Calculated properties

rev-vdW-DF2 predicts that ZrPtS4 in P-3m1 has a volume of 20.4 Å³ per atom. PET-OMat-S (machine-learned potential) gives AuCuIn8 in C222 ((001)-plane biaxial strain: -4.5%, cell clamped out of plane) an E_strain of 33.53 meV/atom and a mean biaxial stress (tension positive) of -5.317 GPa. PBEsol predicts that MgZn2O3 in Imm2 has a volume of 11.8 Å³ per atom. PET-OMat-S (machine-learned potential) predicts that LaAgTa2O7 in I-4m2 (-1% uniaxial deformation along [110]) has a volume of 15.1 Å³ per atom. SevenNet-l3i5 (machine-learned potential) predicts that HfZrNbN3 in I4mm has a bulk modulus B of 270 GPa. LDA predicts that SnSi7 in I-42m has a C13 of 57.81 GPa, a C33 of 139.1 GPa, a C44 of 66.70 GPa, a VRH Poisson's ratio of 0.234, a Vickers hardness (empirical model) of 8.306 GPa and an aggregate compressional wave velocity VP of 7.196 km s⁻¹. PET-OMat-S (machine-learned potential) predicts that NbNi9Zn2 in P4/mmm has a bulk modulus B of 181 GPa. PBE+D3(BJ) predicts that WS3 in P-42_1m (at a pressure of 1 GPa) has an effective mass of electrons of 1.24 m0. MACE-MPA-0 (machine-learned potential) gives NdLa in R-3m a bulk modulus B of 28 GPa. GFN1-xTB (tight binding) gives Ge3Si in P-4m2 a bulk modulus B of 73 GPa. MACE-MPA-0 (machine-learned potential) gives LiAlHf2O6 in Pmm2 a volume of 12.9 Å³ per atom. As measured, Al (Fm-3m) has a bulk modulus of 70 GPa (approximate). PBE gives dhcp Al in P6_3/mmc (initial structure: P63/mmc) a bulk modulus B of 77 GPa. PW91 predicts that a nanosheet of TaReS2Se2 has a calculated band gap Eg of 1.26 eV. PET-OMat-S (machine-learned potential) gives V2Se5 in I4/mmm (at a pressure of 2 GPa) a volume of 33.6 Å³ per atom. PBE+D3(BJ) predicts that W3MoS7Se in P3m1 has a formation energy per atom of -0.91 eV per atom. LDA gives Y2Se3 in R-3m a modulus of rigidity (Hill average) of 17.71 GPa, a Hill Young's modulus EH of 45.43 GPa, a C11 of 94.85 GPa, a C12 of 25.29 GPa and a C13 of 14.52 GPa. PBEsol predicts that KSc2AgO4 in C2/m (remark: doubtful) has an orientationally averaged effective hole mass (harmonic average) of 1.245 m0. LDA gives Mg2CdO3 in P-3m1 a calculated band gap Eg of 2.02 eV. PET-OMat-S (machine-learned potential) gives Pt2Ni2GeSi3 in Pm ((010)-plane biaxial strain: -2%) an E_strain of 6.320 meV/atom and a mean biaxial stress (tension positive) of -3.600 GPa. LDA (VWN) gives TaNbCo6 in P-6m2 a near-Fermi-level density of states (DOS, window half-width ≈ 0.2 eV) of 0.975 states/eV per atom. In experiments on unstrained C (P63/mmc), the volume is 5.56 Å³/atom (diffraction). PET-OMat-S (machine-learned potential) predicts that lonsdaleite (C) in P63/mmc (-4.5% biaxial strain in the (10-10) plane) has a volume of 5.3 Å³ per atom. PBE gives LaYSc2O6 in R32 (at a pressure of 4 GPa) a volume change of -2.549 %. LDA predicts that MnFe2Co in P2/m ((001)-plane biaxial strain: +2%) has a total magnetic moment per atom of 1.96 μB per atom. r2SCAN+D3(BJ) gives Zn6As3BrCl2 in P31m (constrained to the Zn6P3BrCl2 lattice) a near-Fermi-level density of states (DOS, window half-width ≈ 0.4 eV) of 0.075 states/eV per atom. PBEsol predicts that Mg3ZnS4 in C2/m (+1.2% biaxial strain in the (010) plane) has an effective mass of electrons of 0.33 m0. SCAN predicts that TaSbO5 in Cmmm has a calculated band gap Eg of 0.53 eV. PBE predicts that Sn2CGe in P-4m2 has a near-Fermi-level density of states (DOS, window half-width ≈ 0.2 eV) of 0.170 states/eV per atom and an average Fermi velocity of 3.718 10⁵ m/s. PBEsol gives YAlSe3 in R-3c a volume of 22.3 Å³ per atom. GFN1-xTB (tight binding) gives ZrTi3O8 in C222 a calculated band gap Eg of 1.73 eV. rev-vdW-DF2 predicts that Pt3TeSe5 in P31m (+3% uniaxial deformation along [11-20]) has a volume of 21.5 Å³ per atom. PBEsol gives Fe3Co3Pd2Ni4 in Cm a calculated band gap Eg of 0.00 eV. SevenNet-0 (machine-learned potential) predicts that HfW2TiSi4 in Pm ((001)-plane biaxial strain: +1%) has an E_strain of 0.859 meV/atom and a mean biaxial stress (tension positive) of 0.954 GPa.